Calculated properties

At the LDA level, Ga2Ru (space group Fddd, no. 70) (at 6 GPa) shows a calculated E_g (direct) of 0.984 eV. At the PET-OMAD-S (machine-learned potential) level, ZrRb2Cl2I4 (space group C2/m, no. 12) (biaxially strained by +1.5% in the (001) plane) shows a total energy per atom referenced to zero strain of 1.273 meV per atom and a mean biaxial stress (tension positive) of 0.350 GPa. At the WC level, Pd5Ta (space group Cmmm, no. 65) shows a ΔH_f of -0.42 eV/atom. At the r²SCAN level, Ga3AlAs3Bi (space group R3m) (remark: doubtful; metallic, and in good metals electrons carry most of the heat; the lattice part leaves out scattering by electrons, so may be too high) shows a c-axis κ_lat at room temperature of 6.867 W/mK. At the r²SCAN level, Sn2La (space group I41/amd, no. 141) shows a lowest zone-centre optic mode frequency (negative when imaginary) of 19.66 cm⁻¹. According to HSE06, ZnY2Sc (space group P4/mmm) (remark: without LO-TO splitting) has a highest optical phonon frequency at Γ of 163 cm⁻¹. According to HSE06, Ti3HfC2As2 (space group P3m1, no. 156) has a calculated bandgap of 0.00 eV. According to r²SCAN+rVV10, MgPb4Te2S2Se (space group C2/m) has a volume of 28.1 Å^3/atom. At the LDA level, CdHg2Te3 (space group Cmc21) (remark: without LO-TO splitting) shows a highest optical phonon frequency at Γ of 165 cm⁻¹. According to HLE17, AlCoMn2 (space group F-43m, no. 216) has a calculated bandgap of 0.00 eV. At the HSE06+D3 level, alpha-MgCl2 (under +3.6% shear between [1-100] and [11-20]) shows a calculated E_g (direct) of 7.028 eV, a total energy per atom referenced to zero strain of 2.466 meV per atom and a shearing stress of 0.958 GPa. Measurements on unstrained MgCl2 (R-3m) find a band gap of 7.5 eV (estimated from Cl K X-ray emission and absorption spectra). At the LDA level, In4NiCuAg6 (space group Cm, no. 8) (remark: doubtful) shows an electronic density of states near the Fermi level (within about 0.4 eV) of 0.333 states/eV per atom. At the LDA level, Ti2Sn (space group P63/mmc) shows an electronic density of states near the Fermi level (within about 0.2 eV) of 0.595 states/eV per atom. According to PBEsol, HgMg3O4 (space group P3m1, no. 156) (remark: without LO-TO splitting) has a highest optical phonon frequency at Γ of 638 cm⁻¹. According to TM, HfMo2VC4 (space group P4/mmm) has an electronic density of states near the Fermi level (within about 0.2 eV) of 0.465 states/eV per atom. At the r²SCAN level, Be2Cd3Se2Te3 (space group R3m, no. 160) shows a volume of 27.7 Å^3/atom. According to SevenNet-0 (machine-learned potential), Ti2CO (space group P-3m1, no. 164) has a volume of 10.2 Å^3/atom. According to r²SCAN, GeSi7 (space group R3m, no. 160) has a calculated bandgap of 0.73 eV. According to PBEsol, Na4Br2IClF4 (space group Amm2, no. 38) (remark: without LO-TO splitting) has a highest optical phonon frequency at Γ of 395 cm⁻¹. According to PBEsol, V2CO (space group P4/mmm, no. 123) (remark: not the ground state) has a polycrystalline P-wave velocity of 8.702 km/s, a transverse sound velocity v_t of the polycrystalline aggregate of 4.730 km/s and a θ_D^el of 762.0 K. According to optPBE-vdW, GaAgAuPd (space group I-4m2, no. 119) has a ΔH_f of -0.20 eV/atom. At the r²SCAN+D3(BJ) level, SiC (space group Cmmm, no. 65) (biaxially strained by +1.6% in the (001) plane) shows a total energy per atom referenced to zero strain of 6.473 meV per atom and a mean biaxial stress (tension positive) of 4.478 GPa. At the HSE12 level, Co4NbTa3Ge4 (space group P-43m, no. 215) (uniaxial strain ∥ [110]: +1%) shows a calculated E_g (direct) of 2.119 eV, a total energy per atom referenced to zero strain of 1.432 meV per atom and a σ_uniaxial (tensile > 0) of 3.083 GPa. At the LDA+U level, ZnSe shows an ε(0) of 9.5. When it is measured, the static permittivity is 9.1 (unclamped).